Computed values

15R-ZnS / M06-SX / calculated energy gap 3.46 eV [experimental value: ZnS (phase not stated): band gap 3.67 eV]
ordered Sn₁.₅Si₁.₅N₄ (space group C2, No. 5), uniaxial strain ε = +1% along [001] / GW (G₀W₀@r2SCAN) / calculated energy gap 2.86 eV
Au₂SbSe (space group R3̄m, No. 166) / HSE12s / calculated energy gap 0.00 eV
ScInSe₂ (space group R3m, No. 160) / PET-OMAD-S (machine-learned potential) / volume 24.2 A^3/atom
Sc4PtNi2Al (space group R-3m) / PBEsol / second-order elastic constant C33 169.3 GPa / second-order elastic constant C44 36.26 GPa / Poisson's ratio νH in the Hill approximation 0.344 / isotropic aggregate VP 5.074 km s⁻¹ / polycrystalline transverse sound velocity 2.471 km s⁻¹ / ΘD (elastic) 322.7 K
USbTe (space group P4/nmm, No. 129) / r2SCAN / net magnetization 0.93 μB per atom [experimental value: saturation moment per atom 0.64 μB (5 K, spontaneous moment from easy-axis magnetisation)]
Y₂TaCo₂ (space group Immm, No. 71) / r2SCAN / unit-cell parameter b 5.486 Å / lattice parameter c 9.183 Å / ρ 8.245 g/cm^3 / ⟨dNN⟩ 2.605 Å
MgVF₆ (space group C2/m, No. 12), ordered, space group C2/m, 56% unlike pairs / PBEsol / net magnetization 0.12 μB per atom
Nb₃Co₃Ge₂Si (space group P6̄2m, No. 189) / r2SCAN / N(E) within ~0.2 eV of EF 0.636 states/eV per atom / spin polarisation of the electronic states near the Fermi level 14.09 % / highest spin magnetic moment among all atomic sites 0.735 μ_B
In₄AlPSb₄ (space group R3m, No. 160) / r2SCAN / N(E) within ~0.2 eV of EF 0.037 states/eV per atom
Zr₂Ti₄FeAs₂ (space group Amm2, No. 38) / SevenNet-0 (machine-learned potential) / formation energy -0.62 eV per atom
Ba5Sb2OSe (space group P4/mmm), on the lattice of Ba5Bi2OSe / r2SCAN / median optical transition energy E_med 3.873 eV
Nb₂Os₃Sn₂ (space group R3m, No. 160), uniaxial strain ε = -1% along [0001] / r2SCAN / median optical transition energy E_med 2.896 eV / strain-induced change in total energy 1.620 meV/atom / uniaxial stress (tension positive) -2.899 GPa
LaHgSbS (space group R3̄m, No. 166), (0001) in-plane biaxial strain of -2.4% / PET-OMat-S+D3(BJ) (machine-learned potential) / volume 27.3 A^3/atom
Ir₃Rh₅ (space group P4/mmm, No. 123) / HSE06 / calculated energy gap 0.00 eV
SrIrGe₃ (space group I4mm, No. 107), uniaxial strain ε = +1.5% along [110] / optB88-vdW / N(E) within ~0.2 eV of EF 0.336 states/eV per atom
Rb₂InGaAs₂O (space group Cm, No. 8), at a pressure of 2 GPa / WC (remark: doubtful) / directional harmonic mean hole mass ⟨1/mh*⟩⁻¹ 0.338 m₀
Mo₃TiTe₈ (space group C2/m, No. 12) / rev-vdW-DF2 / ρ 7.251 g/cm^3 / ⟨dNN⟩ 2.744 Å / cell parameter a 28.22 Å / unit-cell parameter b 3.566 Å / lattice parameter c 6.327 Å / angle between the a and c axes of the conventional cell 102.6 °
Bi2GeO5 (space group Cmc21) / PBEsol / CBM effective mass 0.46 m₀
TlCdCrF₆ (space group P312, No. 149) / rMS-RPBEl / net magnetization 0.33 μB per atom
In₂AlTeSe₂ (space group Cm, No. 8), (001) in-plane biaxial strain of -1% / HSE06+D3 / calculated minimum vertical band gap 1.762 eV / strain-induced change in total energy 1.660 meV/atom / average in-plane normal stress (+ tensile, − compressive) -0.866 GPa
TaCoIr (space group P6₃/mmc, No. 194) / WC / calculated energy gap 0.00 eV
Ta₅Pd (space group C2/m, No. 12) / EAM (force field) / G_Hill 61.28 GPa / E_VRH 165.0 GPa / Poisson's ratio νH in the Hill approximation 0.346 / isotropic aggregate VP 4.086 km s⁻¹ / polycrystalline transverse sound velocity 1.980 km s⁻¹ / ΘD (elastic) 253.2 K
KNaTl₂Cl₈ (space group I4̄, No. 82), uniaxial strain ε = -3% along [100] / HSE06 / calculated minimum vertical band gap 3.439 eV
ordered Ga₀.₂Al₀.₈N (space group I4/m, No. 87), -4.5% strain along the [100] axis, no transverse cell relaxation / mTASK (remark: doubtful) / CBM effective mass 0.55 m₀
H6VO3F3 (space group R3m), at 6 GPa / r2SCAN / highest spin magnetic moment among all atomic sites 1.532 μ_B
CsKNa₂Mg₄P₄ (space group I4mm, No. 107) / mBJ (remark: doubtful) / directional harmonic mean hole mass ⟨1/mh*⟩⁻¹ 0.935 m₀
Ta₄Mo₂C₃ (space group P3m1, No. 156) / HSE06 / lowest q = 0 optical phonon frequency ν_opt (minus sign if imaginary) 62.24 cm^-1
C₆H₁₂S₂ (space group P1̄, No. 2) / GW (G₀W₀@HSE06) / calculated energy gap 5.32 eV
tetradymite-type Bi₂Te₂Se (space group R3̄m, No. 166), uniaxial strain ε = +4.5% along [112̄0] / r2SCAN+D3(BJ) / strain-induced change in total energy 11.11 meV/atom / uniaxial stress (tension positive) 2.373 GPa
Sc₄Ag₂ZnAl (space group R3̄m, No. 166) / LDA / N(E) within ~0.2 eV of EF 0.981 states/eV per atom
RbNdS₂ (space group R3̄m, No. 166) / HSE06 (remark: doubtful: the run may have ended in a false, metastable or unconverged electronic or spin state) / highest spin magnetic moment among all atomic sites 2.836 μ_B